Computed values

At the r²SCAN level, Ba2TiSnO6 (space group P4/mmm) (+2% axial strain in the [001] direction) shows a computed band gap of 2.90 eV.
According to r²SCAN, TaNb5C6 (space group P-6) ((0001) plane strained biaxially by +2%, remaining dimensions unchanged) has a computed band gap of 0.00 eV.
According to GGA-PBEsol, matlockite-type BaFBr (space group P4/nmm) (+2.4% uniaxial strain along [110]) has a computed band gap of 4.71 eV. As measured, unstrained BaFBr (P4/nmm) has a band gap of 8.3 eV (excitation spectrum threshold).
At the GGA-PBEsol level, MnCoPt (space group P3m1) shows a computed band gap of 0.00 eV.
At the HSE06@PBE level, Al5PAs4 (space group I-4) ((001) plane strained biaxially by -4.5%, remaining dimensions unchanged) shows a computed band gap of 1.79 eV.
According to PBE0, WSTe (space group R3m) (at 1 GPa) has a computed band gap of 1.50 eV.
According to LDA, HfRh3 (space group Pm-3m) has a computed band gap of 0.00 eV. Measurements on it find a band gap of 0 eV (Cu3Au type, a metal, no gap).
At the HSE06@PBE level, Cd2BiTaO6 (space group R-3) (-3% biaxial strain in the (0001) plane) shows a computed band gap of 3.23 eV.
At the HSE06 level, 2H-CuScO2 shows a computed band gap of 3.78 eV. As measured, CuScO2 (phase not stated) has a band gap of 3.5 eV.
According to PBE0@PBE, AlB4N3As2 (space group Cm) has a computed band gap of 1.88 eV.
According to HSEsol, Zn4Se3Te (space group Cm) has a computed band gap of 1.98 eV.
At the PW91 level, EuMnSb2 (space group I4/mmm) (remark: not the ground state) shows a computed band gap of 0.00 eV.